DFT results

When YB6 (space group Pm-3m) is calculated with LAK, the G_iso is 84.2 GPa, the isotropic Young's modulus is 218 GPa, the aggregate Poisson's ratio is 0.296, the c11 is 480 GPa, the c12 is 27.8 GPa and the c13 is 27.8 GPa. In experiments on it, the Young's modulus is 383 GPa.
When tetragonal IrEuGe₃ (space group No. 107) is calculated with vdW-DF3-opt2 (remark: in its own antiferromagnetic order), the magnetic moment per atom is 0.00 Bohr magnetons per atom. In experiments on it, the saturation moment per atom is 1.4 μB (single crystal, in a saturating field, high-field magnetization).
We ran PBE+D3 on perovskite SrGeO₃ and found that its calculated direct band gap is 0.83 eV. In the lab, it shows a smallest direct gap of 3.5 eV (cubic perovskite).
When hexagonal Na₂O₂ (space group No. 189) is calculated with revPBE+D3, the unit cell dimension a is 6.191 angstrom and the unit cell dimension c is 4.442 angstrom. When it is measured, a = 6.22, c = 4.47 Å (diffraction).
When Sc3CrO6 (space group R-3) is calculated with HSEsol (remark: without LO-TO splitting), the highest Γ-point phonon frequency is 723 cm^-1.
When orthorhombic SbSeI (space group No. 62) is calculated with LAK, the calculated direct band gap is 1.81 eV.
When 2D layered perovskite Cs₃Sb₂I₉ is calculated with HSE06 hybrid DFT, the cell volume per atom is 48.2 Å3/atom. Experimentally, it has a volume of 45.73 Å³/atom (diffraction).
When cubic Fe₄PrP₁₂ (space group No. 204) is calculated with DFT (PBEsol), the ΔH_f is -0.73 eV per atom.
When orthorhombic ZnBaF₄ (space group No. 36) is calculated with revPBE, the optical dielectric constant is 2.42.
We ran BEEF-vdW on orthorhombic InBa₂SbSe₅ (space group No. 36) and found that its unit cell dimension a is 4.375 angstrom, its lattice parameter b is 19.458 angstrom and its unit cell dimension c is 13.419 angstrom. In experiments on it, a = 4.305, b = 18.968, c = 13.034 Å (153 K, X-ray diffraction, on the paper's own axes).
When orthorhombic IrV is calculated with MS2, the V spin moment is 0.42 μ_B.
When C15 Pt₂Tm is calculated with PBE+D3, the unit cell dimension a is 7.563 angstrom. In experiments on Pt2Tm (Fd-3m), a = 7.556 Å (MgCu2 type (C15)).